First-principles data

Formula	Symmetry	System	Theory	Remark	Calculated band gap [eV]	measured
ordered Cs0.5K0.5MgSb0.25As0.75	#107	-	GW (G0W0 from r2SCAN)	-	1.9	-
Hf2WAu	#123	-	vdW-DF3-opt2	-	0.0	-
ordered Si1.5Ge1.5N4	#166	using the Zr3Si3N8 cell parameters	hybrid DFT (HSE06)	-	2.2	-
LiZrPtGa	F-43m	+4.5% biaxial strain in the (001) plane, other dimensions held	DD-PBE0	-	1.3	-
stannite Cu2CdSnTe4	-	under uniaxial strain of +1.6% in the [001] direction, other dimensions fixed	revPBE0	-	1.3	-
Bi2Sb2S3	R-3m	-	rVV10	-	0.0	-
8H-zinc sulfide	-	-1.2% isotropic strain within the (10-10) plane	hybrid DFT (HSE06)	-	3.3	unstrained ZnS (8H, P63mc): band gap 3.83 eV
M'-yttrium tantalate	-	+1.5% shear, axes [010] and [100]	optB88-vdW	-	4.1	YTaO4 (P2/c): optical gap 5.1 eV (at an unstated temperature, from absorption and luminescence, on a powder)
SrAg2Te2	#164	using the CaAg2Te2 cell parameters	hybrid DFT (HSE06)	-	1.9	-
Sc2Te3	Immm	-	revPBE0	-	1.4	-
B3P2N	Cmcm	-	GFN1-xTB (tight binding)	doubtful: the gap is so narrow that the bands may be crossed or inverted	0.1	-
ordered In0.2Ga0.8P0.6Sb0.4	#160	-	hybrid DFT (HSE06)	-	0.2	-
HgF2 (mercuric fluoride)	#62	+2% strain applied along the [100] axis	rVV10	-	0.7	-
KSnFI2	#11	+1.5% isotropic strain within the (001) plane	rVV10	-	2.3	-
ordered Ba0.2Sr0.4Ca0.4O	#12	-	hybrid DFT (HSE06)	-	4.5	-
MgGeAsP	I212121	-	DD-RSH-CAM	-	2.0	-